Simulation summary

Q: What does hybrid DFT (HSE06) give for SrPt5 (P6/mmm) (-2.4% biaxial strain in the (10-10) plane)?
A: The atomic volume is 18.1 Å^3/atom.
When unstrained SrPt5 (P6/mmm) is measured, the volume is 18.35 Å³/atom (diffraction).